First-principles data

compound & space group & system & theory & result & experimental value \\
\hline
rhombohedral chlorotrifluoromethane (CClF3) & R3m & (10-11) facet & r2SCAN+rVV10 & surface formation energy 0.08 J m⁻² & - \\
monoclinic CdSb2S4 & C2/m & - & r2SCAN+rVV10 & net spin moment 0.00 μ_B/atom & - \\
tetragonal CdZnGe2As4 & I-4 & - & hybrid DFT (HSE06) & theoretical direct gap Eg^dir 0.68 eV; calculated density 5.38 g/cm³; E_compound − E_competing phases 9 meV atom⁻¹ & - \\
cubic Sc3MoN4 & Pm-3m & - & DFT (r2SCAN) & shear modulus 173 GPa; Young modulus 415 GPa & - \\
tetragonal tantalum & P4_2/mnm & - & r2SCAN, from the optical spectrum & plasma frequency of the conduction electrons 1.75 eV & Ta (Im-3m): plasma energy = 6.2 eV \\
tetragonal BaTiNb2N4 & P4/nmm & - & DFT (r2SCAN) & theoretical band gap 0.00 eV & - \\
cubic MnNbTe & F-43m & wavelength: 589 & HSE06 with independent particles, at long wavelengths & long-wavelength refractive index (HSE06-IPA) 4.54; long-wavelength birefringence in the independent-particle approximation with HSE06 bands 0.000 & - \\
orthorhombic TiMoB4(112) slab & Immm & - & DFT (r2SCAN) & vacuum work function 4.61 eV & - \\
monoclinic sodium antimony disulfide & C2/c & - & DD-RSH-CAM with spin-orbit coupling & offset of the lowest direct gap above the band gap calculated with DD-RSH-CAM 0.00 eV & - \\
LuB2C2 & P4/mbm & - & DFT (r2SCAN) & net spin moment 0.00 μ_B/atom & - \\
cubic La2BeSiO6 & Fm-3m & - & an optimally tuned hybrid with spin-orbit coupling & theoretical band gap 5.81 eV & - \\
tetragonal ditantalum boride (Ta2B) & I4/mcm & - & DFT (r2SCAN) & bulk modulus 261 GPa & - \\
hexagonal Mn3Co3Ge2P & P-62m & - & DFT (r2SCAN) & heat of formation -0.37 eV per atom & - \\
trigonal GdAu3O6(01-12) slab & P-3m1 & - & DFT (r2SCAN) & surface formation energy 0.95 J m⁻² & - \\
monazite-type calcium sulfate & P2_1/c & - & r2SCAN+rVV10 & calculated density 3.24 g/cm³; E_compound − E_competing phases 20 meV atom⁻¹; cohesive energy 5.21 eV per atom & CaSO4 (Cmcm): cohesive energy = 4.9883 eV per atom (298 K, standard enthalpy of atomisation); CaSO4 (orthorhombic, Cmcm): density = 2.96 g/cm³ (298 K) \\
orthorhombic Be2TiO4 & Cmce & - & DFT (r2SCAN) & bulk modulus 226 GPa & - \\
Li2ScMgPbBi & R3m & temperature: 300, grain: 50 & Boltzmann equation in r2SCAN & average κL at room temperature (BTE, r2SCAN) 10.28 W/(m K); minimum over directions of the lattice thermal conductivity κl at room temperature from r2SCAN Boltzmann transport 8.58 W/(m K); max-to-min anisotropy ratio of the phonon thermal conductivity at room temperature from r²SCAN BTE calculations 1.30; mean ratio of phonon line width to phonon frequency at room temperature (DFT-BTE, r2SCAN) 0.85 %; off-diagonal fraction κOD/κL at room temperature (BTE, r2SCAN) 0.57 %; r²SCAN κl,avg at room temperature and grain size d = 50 nm 3.4 W/(m K) & - \\
SnGeSi2 & I-42d & - & hybrid DFT (HSE06) & theoretical band gap 1.05 eV & - \\
hexagonal niobium disilicide & - & - & DFT (r2SCAN) & shear modulus 152 GPa; Young modulus 358 GPa & shear modulus = 153.2 GPa (single crystal, resonant ultrasound spectroscopy), Young's modulus = 362.8 GPa \\
Zr3NiRuRhIn3 & P-6 & - & DFT (r2SCAN) & α²F-weighted log-average phonon energy from r2SCAN 9.5 meV; London magnetic penetration depth of the defect-free crystal from r2SCAN 114 nm; clean-limit coherence length (r2SCAN) 33 nm; relative width of the superconducting gap distribution on the Fermi surface (r2SCAN functional) 44 %; λep⟨(ħω)²⟩ with the r²SCAN functional 160 meV² & - \\
hexagonal LuYO3(21-30) slab & P6_3/mmc & - & DFT (r2SCAN) & surface formation energy 1.41 J m⁻² & - \\
cubic AlZr4S8 & F-43m & - & r2SCAN+rVV10 & volume 21.3 A^3/atom & - \\
LiZnGeO2N & C222 & temperature: 300 & Boltzmann equation in PET-MAD, on a structure that the potential relaxed and DFT didn't & isotropic average of the lattice thermal conductivity κl at room temperature from MLP-based BTE calculations 24.71 W/(m K); MLIP-BTE lattice thermal conductivity κL in the best-conducting direction at room temperature 32.38 W/(m K); smallest principal value of the MLIP-based BTE lattice thermal conductivity tensor at room temperature 10.85 W/(m K); MLIP-based Boltzmann-transport lattice thermal conductivity anisotropy (highest/lowest direction) at room temperature 2.98; κL,avg (300 K, isotopically pure, BTE, MLIP) 26.62 W/(m K); mean relative phonon linewidth at room temperature (BTE, machine-learning potential) 0.67 % & - \\
Ca3YbVO5 & Cm & - & r2SCAN+U & net spin moment 0.00 μ_B/atom & - \\
trigonal CdSn3GeTe4Se & P3m1 & - & r2SCANh & theoretical band gap 0.82 eV & - \\
monoclinic Sc5SiTe5(001) slab & C2/m & - & r2SCAN+rVV10 & vacuum work function 4.56 eV & - \\
monoclinic Se5S & C2 & - & HSEsol & theoretical direct gap Eg^dir 2.16 eV; calculated density 4.47 g/cm³; E_compound − E_competing phases 19 meV atom⁻¹ & - \\
rhombohedral K12WO6 & R-3 & - & DFT (r2SCAN) & minimum plasma energy over polarizations 1.81 eV; ratio of the second-largest to the largest principal plasma energy 1; flat-surface absorptance averaged over the solar spectrum 56 %; visible light transmittance of a film 10 nm thick 92 %; quasi-static Q_LSPR (−ε1/ε2) at 633 nm 0.91; R(633 nm) 43 % & - \\
orthorhombic AlSiAs & Pmn2_1 & temperature: 300 & DFT (r2SCAN) & c-axis phonon thermal conductivity κph at room temperature (Boltzmann transport equation, r²SCAN meta-GGA) 38.39 W/(m K) & - \\
hexagonal zirconium diiodide (ZrI2) & P6_3/mmc & - & G₀W₀@r2SCAN & onset of fast impact ionization (II) by conduction electrons in one-shot GW 2.6 eV; theoretical G₀W₀ bandgap Eg entering the impact ionisation rates 0.94 eV; onset of fast hole impact ionization (II) in one-shot GW 4.6 eV; G0W0 quasiparticle lifetime of electrons 15 eV above the conduction band minimum 0.49 fs & ZrI2 (α (β-MoTe2 type), P21/m): band gap = 0.1 eV (approximate, electrical) \\
orthorhombic Zr3B3N & Cmcm & - & DFT (PBEsol) & theoretical band gap 0.00 eV & - \\
orthorhombic CuMgF4 & Cmmm & - & r2SCAN+U & volume 11.3 A^3/atom & - \\